Crystal  Symmetry  System  Theory  Remark  Result  expt.
TlPbGeO₃F  P6̄m2, no. 187  -  DFT-HSE06  -  formation energy -1.29 eV per atom  -
FeCd2SeTe2  C2/m  -  DFT-PBEsol  -  spin polarisation near the Fermi level -0.48 %; largest spin moment on one atom 2.510 μB  -
FeSn2  Fddd  -  DFT-HSE06  -  net magnetic moment 0.85 μB per atom  -
Sr₃Ca₃Sn₁₀  C2, no. 5  -  DFT-PBEsol  -  density of states within about 0.4 eV of the Fermi level 0.398 states/eV per atom  -
Cu₂Bi₂HfO₄SeS  Cmcm, no. 63  -  DFT-r2SCAN  -  volume 14.9 Å³ per atom  -
WMoS3Se  -  sheet  WC  doubtful  electron affinity 4.24 eV  -
MnCu₅  Cmmm, no. 65  -  DFT-r2SCAN  -  density of states within about 0.2 eV of the Fermi level 0.351 states/eV per atom; spin polarisation near the Fermi level -15.02 %; shear modulus (Hill average) 53.63 GPa; Young's modulus (Hill average) 143.2 GPa; largest spin moment on one atom 4.006 μB; Poisson's ratio (Hill average) 0.335  -
Cu2InAlSe4  Ama2  -  AK13  -  reflectance at 589 nm 22.88 %; refractive index at 589 nm 2.771; extinction coefficient at 589 nm 0.388; refractive index at 193 nm 2.544; extinction coefficient at 193 nm 1.519  -
Ti2MoAl  P4/mmm  -  DFT-PBEsol  -  formation energy -0.35 eV per atom  -
AlBiS  Cmc2₁, no. 36  biaxially strained by -3% in the (001) plane, cell otherwise fixed  vdW-DF  doubtful  energy relative to the unstrained cell 14.79 meV/atom  -
Li₂ZnGeS₄  Ama2, no. 40  -  DFT (LDA)  doubtful: it includes the strain energy of another functional's geometry  energy relative to the I-4 order 15.81 meV/atom  -
SrCaSnPbTe₄  P2/m, no. 10  -  DFT-HSE06  -  volume 34.5 Å³ per atom  -
simple cubic Bi  Pm-3m  -  WC  -  volume 33.6 Å³ per atom  Bi (R-3m): volume = 35.39 Å³/atom (diffraction)
Zn₂GePbP₄  I4̄, no. 82  -  DFT-r2SCAN  -  volume 21.8 Å³ per atom  -
CsMg₂Cd₂As₃  P4mm, no. 99  -  DD-RSH-CAM  -  calculated band gap 1.68 eV  -
Bi₂Se₃  C2/m, no. 12  under 1 GPa  r2SCAN+D3(BJ)  -  calculated band gap 0.51 eV  Bi2Se3 (rhombohedral, R-3m) at ambient pressure: band gap = 0.3 eV (single crystal)
Fe₂NiPd  P4/mmm, no. 123  -  SCAN+rVV10  doubtful  mean Fermi velocity 5.190 10⁵ m/s  -
Ca2MgSe3  Immm  -  DFT-PBEsol  -  hole mass (harmonic mean over directions) 0.375 m_e  -
AgCuZnSiS₄  I4̄, no. 82  -  DFT-r2SCAN  -  calculated band gap 1.56 eV  -
Ba₂CoCuN  P4/mmm, no. 123  lattice fixed to that of Ba₂CoAuN  DFT-HSE06  -  calculated band gap 0.00 eV  -
LaAg2O4  I41/a  +1.5% biaxial strain in the (001) plane  PET-MAD-S 1.6+D3(BJ) (machine-learned potential)  -  energy relative to the unstrained cell 2.921 meV/atom; mean in-plane stress, positive in tension 2.302 GPa  -
GaAl₆NAs₆  Cm, no. 8  -  MACE-MPA-0 (machine-learned potential)  -  elastic Debye temperature 341.9 K  -
ZrFe2Pd9  P4/mmm  -  DFT-PBEsol  -  net magnetic moment 0.71 μB per atom  -
cubic NiP2  Pa-3  -  DFT-r2SCAN  -  formation energy -0.42 eV per atom  NiP2 (C2/c): formation enthalpy = -129.3 kJ/mol (298 K, relative to white phosphorus)